{"compound": "YbPO4", "space_group": "I4_1/amd, tetragonal", "method": "SCAN", "Yb spin magnetic moment ms [Bohr magnetons]": 0.96}
{"compound": "Yb2Ti2O7", "space_group": "Fd-3m, cubic", "method": "BEEF-vdW", "Yb spin magnetic moment ms [Bohr magnetons]": 0.74, "lab value": "ordered moment 0.95 μB (for Yb, at 0.06 K, by neutron diffraction, on a powder)"}
{"compound": "KYbSiS4", "space_group": "P21", "method": "revPBE", "Yb spin magnetic moment ms [Bohr magnetons]": 0.55}